{"formula": "GaAlO3", "sg": "R32", "case": "substitutional Sn impurity at the Ga site, 1 in 8", "observed": "GaAlO3 (alloy, R-3c): band gap 6.45 eV (film, XPS energy-loss onset)", "xc": "LDA", "calculated max. energy gap near E_F [eV]": 3.280, "calculated energy separation between the highest filled and lowest empty states [eV]": 0.000}
{"formula": "CuPt-ordered Ga2PAs", "case": "neutral antisite As on the P sublattice, 28-atom cell", "observed": "undoped GaP0.5As0.5 (alloy, F-43m): band gap 2.05 eV", "xc": "HSE06@PBE", "calculated max. energy gap near E_F [eV]": 1.808, "calculated energy separation between the highest filled and lowest empty states [eV]": 1.808}
{"formula": "GeSi3O8", "sg": "Cmmm", "case": "neutral missing Si atom (site 2 of 2), 24-atom cell", "xc": "LDA", "remark": "doubtful: the moment doesn't fit the electron count, so bands are partly filled on this k-mesh", "calculated max. energy gap near E_F [eV]": 3.901, "calculated energy separation between the highest filled and lowest empty states [eV]": 0.000}
{"formula": "Hf2ZrSi3N8", "sg": "P1", "case": "neutral antisite Si on the Hf sublattice (site 1 of 2), 28-atom cell", "xc": "PBEsol", "calculated max. energy gap near E_F [eV]": 2.307, "calculated energy separation between the highest filled and lowest empty states [eV]": 2.307}
{"formula": "CsRb3H4", "sg": "Pm-3m", "case": "neutral H self-interstitial, 32-atom cell", "xc": "WC", "calculated max. energy gap near E_F [eV]": 1.571, "calculated energy separation between the highest filled and lowest empty states [eV]": 0.079}
{"formula": "Cd2AsPSe6", "case": "sheet", "xc": "HSE06@PBE", "calculated max. energy gap near E_F [eV]": 2.189, "calculated energy separation between the highest filled and lowest empty states [eV]": 2.189}
{"formula": "InAlPSb", "sg": "R3m", "case": "neutral missing In atom, 28-atom cell", "xc": "PW91", "remark": "doubtful: the moment doesn't fit the electron count, so bands are partly filled on this k-mesh", "calculated max. energy gap near E_F [eV]": 0.577, "calculated energy separation between the highest filled and lowest empty states [eV]": 0.000}
{"formula": "BaCa2Sb2", "sg": "P-3m1", "case": "neutral missing Sb atom, 30-atom cell", "xc": "PBEsol", "remark": "doubtful", "calculated max. energy gap near E_F [eV]": 0.649}
{"formula": "TiSnO4", "sg": "Cmmm", "case": "substitutional vanadium impurity at the Ti site, 1 in 4", "xc": "r2SCAN", "calculated max. energy gap near E_F [eV]": 0.860, "calculated energy separation between the highest filled and lowest empty states [eV]": 0.858}
{"formula": "GaAl3B2N6", "sg": "Cm", "xc": "r2SCAN", "calculated max. energy gap near E_F [eV]": 4.544, "calculated energy separation between the highest filled and lowest empty states [eV]": 4.544}
{"formula": "GeSiO4", "sg": "P-42_1m", "case": "substitutional Sb impurity at the Ge site, 1 in 4", "xc": "AM05", "calculated max. energy gap near E_F [eV]": 1.698, "calculated energy separation between the highest filled and lowest empty states [eV]": 0.000}
{"formula": "MgCdTe2", "sg": "R3m", "case": "neutral antisite Cd on the Te sublattice (next to 3 Cd and 1 Mg), under -2% of biaxial strain in the (0001) plane ({111} on the underlying cubic axes), 28-atom cell", "xc": "PBEsol", "calculated max. energy gap near E_F [eV]": 0.748, "calculated energy separation between the highest filled and lowest empty states [eV]": 0.224}
{"formula": "BiSbTe3", "case": "freestanding sheet", "xc": "PBEsol", "calculated max. energy gap near E_F [eV]": 0.781, "calculated energy separation between the highest filled and lowest empty states [eV]": 0.781}
{"formula": "trigonal lithium metaniobate", "case": "neutral antisite Nb on the Li sublattice, 40-atom cell", "observed": "undoped LiNbO3 (R3c): band gap 4.0 eV (approximate)", "xc": "PBE", "calculated max. energy gap near E_F [eV]": 2.473, "calculated energy separation between the highest filled and lowest empty states [eV]": 0.130}
{"formula": "In2GaP3", "sg": "P3m1", "xc": "PBEsol", "calculated max. energy gap near E_F [eV]": 0.759, "calculated energy separation between the highest filled and lowest empty states [eV]": 0.759}
{"formula": "CdSnF6", "sg": "R-3", "case": "substitutional Bi impurity at the Sn site, under +3% of biaxial strain in the (0001) plane, 1 in 4", "xc": "HSE06", "calculated max. energy gap near E_F [eV]": 2.942, "calculated energy separation between the highest filled and lowest empty states [eV]": 1.405, "net spin magnetisation per cell [Bohr magnetons]": 1, "maximum site-projected spin moment [Bohr magnetons]": 0.149}